DFT results

Calculations on Ba₂Mn₂Ni₂SbAs₃ (space group C2, No. 5) with PBEsol+DMFT yield a largest lasting moment of a d shell in the paramagnet of 2.832 μB and a largest instantaneous moment of a d shell of 3.190 μB.

Calculations on AgSO₄ (space group P-1, No. 2) with PBEsol (remark: without LO-TO splitting) yield a highest zone-center phonon of 1072 cm-1. As measured, AgSO4 (beta, monoclinic CuSO4-related, P21/c) has a highest zone-centre phonon of 1184 cm⁻¹ (powder, Raman spectroscopy).

Calculations on Ti2NbPd (space group Fm-3m) with SevenNet-0 (machine-learned potential) yield a shear modulus (Hill average) of 6.15 GPa, a Young's modulus (Hill average) of 18.20 GPa, an elastic constant C11 of 157.1 GPa, an elastic constant C12 of 144.6 GPa, an elastic constant C44 of 6.07 GPa and a Poisson's ratio (Hill average) of 0.480.

Calculations on CsRbK₂OI₂ (space group I4mm, No. 107) with SCAN+rVV10 (remark: doubtful) yield a hole mass (harmonic mean over directions) of 1.939 m_e.

With HSE06, we obtain for Cs3PS3 (space group R3m) (-0.75% uniaxial strain along [1-100]) a volume of 35.3 Å³/atom.

With PBEsol, we obtain for CuMg2As2O8 (space group P-1) an elastic Debye temperature of 437.7 K.

With r2SCAN, we obtain for the Ta-Ag-Al compound Ta₂AgAl₅ (space group P4/mmm, No. 123) a density of states within about 0.2 eV of the Fermi level of 0.530 states/eV per atom.

With MS0, we obtain for BaSeWO₆ (space group P3, No. 143) a hole mass (harmonic mean over directions) of 6.094 m_e.

With PBEsol, we obtain for ordered Zr₂As₀.₅P₀.₅ (space group Imma, No. 74) a bulk modulus of 140 GPa.

With HSE06, we obtain for HfZr₂TiN₄ (hafnium zirconium titanium nitride) (space group Cmmm, No. 65) a density of states within about 0.2 eV of the Fermi level of 0.273 states/eV per atom.

With r2SCAN, we obtain for CoAuAg2 (space group R3m) (remark: without LO-TO splitting) a highest zone-center phonon of 198 cm-1.

With r2SCAN, we obtain for CuIn (space group P63/mmc) (-3% uniaxial strain along [1-100]) a lattice constant a of 4.107 Å, a density of 8.006 g/cm³, a mean distance to the nearest neighbour of 2.583 Å, a longest distance from Cu to its first shell of neighbours of 2.705 Å and a mean transverse strain of 1.272 %.

With vdW-DF-cx, we obtain for the Mg-Pd compound MgPd₅ (space group Cmmm, No. 65) a density of states within about 0.2 eV of the Fermi level of 1.022 states/eV per atom.

Calculations on the Li-Ti-Cu compound LiTiCu₄ (space group F-43m, No. 216) (lattice parameters set to LiZrCu₄ values) with PET-OMAD-S (machine-learned potential) (remark: without LO-TO splitting) yield a highest zone-center phonon of 333 cm-1.

With HSE06, we obtain for Na₂LiAsSe₄ (space group I-4, No. 82) a calculated band gap of 1.90 eV.

Calculations on KRhSe₂ (potassium rhodium selenide) (space group R3m, No. 160) with r2SCAN yield an electron effective mass of 0.36 m_e.

With HSE12s, we obtain for Ti₂ZnGe₃ (titanium zinc germanide) (space group Amm2, No. 38) a calculated band gap of 0.00 eV.

Calculations on wolframite-type ScTaO4 (space group P2/c) (+0.75% biaxial strain in the (010) plane) with r2SCAN (remark: without LO-TO splitting) yield a highest zone-center phonon of 823 cm-1.

Calculations on CdPbSn2S3Se (space group Pm) with PET-OMAD-S (machine-learned potential) yield a formation energy of -0.47 eV/atom.

With LDA, we obtain for rutile VO₂ a density of states within about 0.2 eV of the Fermi level of 0.661 states/eV per atom, a spin polarisation near the Fermi level of 51.40 % and a largest spin moment on one atom of 0.793 μB.

Calculations on In₃GaPSb₃ (space group R3m, No. 160) (at p = 0.5 GPa) with r2SCAN+D4 yield a calculated band gap of 0.00 eV.

Calculations on SiTe₂ (space group I-42d, No. 122) with LDA (remark: doubtful: it relaxed to a cell whose proportions differ from the given one's by over 8%) yield a calculated smallest direct gap of 0.973 eV.

Calculations on Sr₃AuN (strontium gold nitride) (space group Pm-3m, No. 221) with optB88-vdW yield a Poisson's ratio (Hill average) of 0.258, a longitudinal speed of sound in a polycrystal of 3.747 km/s, a transverse speed of sound in a polycrystal of 2.141 km/s and an elastic Debye temperature of 234.9 K.

Calculations on AgBaIrH6 (space group F-43m) (on the lattice of NaBaIrH6) with r2SCAN yield a lowest optical phonon at the zone centre (negative if imaginary) of -41.06 cm⁻¹, a mean electronic relative permittivity of 4.399, a long-wavelength refractive index (mean over directions) of 2.098 and a birefringence (extraordinary less ordinary index) of 0.000.

Calculations on La₂Ni₃Ge (lanthanum nickel germanide) (space group R-3m, No. 166) with PBEsol yield a formation energy of -0.44 eV/atom.

Calculations on BaSrAuGe (barium strontium gold germanide) (space group R3m, No. 160) (lattice parameters set to BaSrCuGe values) with HSE06 yield a calculated band gap of 0.00 eV.

Calculations on SrIn₂I₄ (strontium indium iodide) (space group C2/m, No. 12) (ε_biax = -0.8% in the (010) plane) with rVV10 yield an energy relative to the unstrained cell of 0.368 meV/atom and a mean in-plane stress, positive in tension of -0.179 GPa.

Calculations on BeLiVO₄ (beryllium lithium vanadium oxide) (space group I-4, No. 82) (ε_biax = +0.75% in the (100) plane) with r2SCAN yield a static dielectric constant of 7.4.

With r2SCAN, we obtain for Al4P3Sb (space group Amm2) (-1.2% uniaxial strain along [100]) a lowest optical phonon at the zone centre (negative if imaginary) of 67.46 cm⁻¹, a mean lattice thermal conductivity at 300 K of 38.03 W/(m K) and a mean lattice thermal conductivity at 300 K with a single isotope of each element of 38.65 W/(m K).

With PBEsol, we obtain for LaIn₂HgSi (lanthanum indium mercury silicide) (space group I4mm, No. 107) a density of states within about 0.2 eV of the Fermi level of 0.449 states/eV per atom, an elastic constant C11 of 79.60 GPa, an elastic constant C12 of 65.13 GPa, an elastic constant C13 of 56.23 GPa, an elastic constant C33 of 63.07 GPa and an elastic constant C44 of -1.30 GPa.

Calculations on GdSiO (space group C2/m, No. 12) (uniaxial strain ∥ [11-20]: +1%) with HSE06 yield a largest spin moment on one atom of 6.934 μB, an energy relative to the unstrained cell of 0.934 meV/atom and a uniaxial stress, positive in tension of 1.680 GPa.

Calculations on MgAgVO₄ (magnesium silver vanadium oxide) (space group I-4, No. 82) with MN15-L yield a calculated band gap of 2.47 eV.